rhombohedral Hf2CSn [R-3m]
functional: MS1
DOS near EF (about ±0.4 eV): 0.444 states/eV per atom

tetragonal disilicon carbide [I41/amd], Ge_C, on 1 of 10 sublattice sites
functional: r²SCAN
DOS near EF (about ±0.4 eV): 0.105 states/eV per atom

tetragonal Sn5In2Ir5 [I4mm], In_Ir^0 (9-fold site), 36-site supercell
functional: HSE06
DOS near EF (about ±0.4 eV): 0.289 states/eV per atom

hexagonal manganese diboride [P6/mmm]
functional: optB86b-vdW
DOS near EF (about ±0.4 eV): 0.281 states/eV per atom
maximum spin magnetic moment on a single atom: 2.150 Bohr magnetons
measured: ordered moment = 2.6 μB (powder, for Mn, neutron diffraction)

rhombohedral ZnRh3 [R-3m]
functional: vdW-DF2
DOS near EF (about ±0.4 eV): 1.147 states/eV per atom

tetragonal Al6AuBa [P4/mmm]
functional: LDA
DOS near EF (about ±0.4 eV): 0.266 states/eV per atom

triclinic Al2CuTi [P1]
functional: HSE12s
DOS near EF (about ±0.4 eV): 0.516 states/eV per atom

tetragonal Ru3MoTi4 [P4/mmm], Hf_Ti (next to 8 Ru), on 1 of 16 sublattice sites
functional: r2SCAN+D3(BJ)
DOS near EF (about ±0.4 eV): 0.540 states/eV per atom